DFT results

Y2PdSn3 (Cm) by DFT (r2SCAN) => volume 24 Å³ per atom
AgPO3 (Pnma) by DFT (r2SCAN) => volume 14 Å³ per atom [measured: AgPO3 (P21/c): volume = 13.24 Å³/atom (293 K, diffraction)]